Crystal	Symmetry	Case	Functional	Remark	Result	experiment
N2SiZn	P21/c	pressurized to 5 GPa	PET-OMat-S (machine-learned potential)	-	volume 10.9 Å³ per atom	-
Zn5SeTe4	C2/m	-	PBE	-	energy of formation -0.22 eV per atom	-
hexagonal LiO	P63/mmc	-0.5% uniaxial strain along [11-20]	PBE	-	mean electron mass 0.91 electron masses	-
CoFeNi	I4mm	under biaxial strain of -2% in the (100) plane	PBE	-	volume 11.0 Å³ per atom	-
2H-AsGa	-	uniaxial strain ε = +2.4% along [0001]	GW (G0W0@PBE)	-	computed band gap 0.70 eV	unstrained AsGa (phase not stated): band gap = 1.4 eV (direct, absorption edge)
HfZr2TiO8	P-4m2	-	GW (G0W0@PBEsol)	-	computed band gap 3.92 eV	-
Al5Cu2	P63/mmc	-	SevenNet-l3i5 (machine-learned potential)	-	volume 15.0 Å³ per atom	-
O6Si2Sn	C2	uniaxial strain ε = -3% along [100]	HSE06	-	computed band gap 5.25 eV	-
HfO6Pb2Ti	P4/mmm	-	r2SCAN	doubtful	mean electron mass 0.88 electron masses	-
N5NbTi4	R-3m	uniaxial strain ε = +0.8% along [0001]	r2SCAN	-	density of states within about 0.2 eV of the Fermi level 0.426 states/eV per atom; energy relative to the unstrained cell 0.622 meV/atom; uniaxial stress, positive in tension 2.908 GPa	-
A-type O3Y2	P-3m1	-	PBEsol	-	computed band gap 4.04 eV	O3Y2 (Ia-3): band gap = 5.7 eV
AsCs4PZn	R3m	-	MACE-MPA-0 (machine-learned potential)	-	energy of formation -0.39 eV per atom	-
BN	Fm-3m	-	PBE	-	energy of formation 0.56 eV per atom	BN (phase not stated): formation enthalpy = -252 kJ/mol (298 K)
Cl3PSc2	P4/mmm	-	PET-MAD-S 1.6 (machine-learned potential)	-	energy of formation -1.91 eV per atom	-
Co3FeNb2	P63/mmc	-	r2SCAN	-	density of states within about 0.4 eV of the Fermi level 1.118 states/eV per atom; spin polarisation near the Fermi level -7.61 %; largest spin moment on one atom 2.727 μB	-
Li3Ti2Zn3	P4mm	lattice fixed to that of Li3Mn2Zn3	PBE	-	density of states within about 0.2 eV of the Fermi level 0.960 states/eV per atom; spin polarisation near the Fermi level -16.82 %; largest spin moment on one atom 0.468 μB	-
NbSi4Ta	P2	-	r2SCAN	-	energy of formation -0.49 eV per atom	-
CsCl-type IRb	Pm-3m	-	GLLB-SC	-	mean electron mass 0.33 electron masses	IRb (Fm-3m): electron mass = 0.365 mₑ (the bare band mass, the polaron's being 0.72)
Fe5Ni3Pt2	P2/m	pressurized to 12 GPa	PBEsol	-	density of states within about 0.2 eV of the Fermi level 0.659 states/eV per atom; spin polarisation near the Fermi level -27.30 %; largest spin moment on one atom 2.583 μB	-
PdPtTe2	C2/m	-	r2SCAN+rVV10	-	density of states within about 0.2 eV of the Fermi level 0.496 states/eV per atom	-
LaLuO3	C2/m	-	MACE-MPA-0 (machine-learned potential)	-	bulk modulus 119 GPa	-
Ruddlesden-Popper O4Sr2Zr	I4/mmm	uniaxial strain ε = -0.8% along [001]	rigid-ion Morse (force field)	-	volume 15.8 Å³ per atom	-
Co6Ge3MgSi3	P-6m2	pressurized to 6 GPa	PBE	-	volume 12.2 Å³ per atom	-
BiCrO3	P4mm	-	MACE-MPA-0 (machine-learned potential)	not the ground state	lowest optical phonon at the zone centre (negative if imaginary) -117.9 cm⁻¹	-
CoNd2O4	Fmmm	-	PBEsol	not the ground state	net moment 0.00 μB per atom	-
GeSi2Sn	R3m	-	SevenNet-l3i5 (machine-learned potential)	-	volume 24.6 Å³ per atom	-
CaO6V2	Fm-3m	-	r2SCAN	-	energy of formation -2.66 eV per atom	CaO6V2 (C2/m): formation enthalpy = -2329 kJ/mol (298 K, Kubaschewski's thermochemical tables)
C5NbTa2V2	Cm	-	PBE	-	volume 10.5 Å³ per atom	-
Sc3Y2N5	I4/mmm	-	r2SCAN	doubtful	mean electron mass 0.22 electron masses	-
GeO8Si2Zr	Amm2	pressurized to 1.5 GPa	PBE	-	computed smallest direct gap 3.245 eV	-
HfNb2Si8V	Imm2	-	MACE-MPA-0 (machine-learned potential)	-	energy of formation -0.44 eV per atom	-
NbSbO5	Cc	-0.8% biaxial strain in the (001) plane	PBE	-	lattice constant a 12.98 Å; lattice constant b 4.843 Å; lattice constant c 5.540 Å; density 5.769 g/cm³; mean distance to the nearest neighbour 1.923 Å; shortest distance from Sb to its first shell of neighbours 1.946 Å	-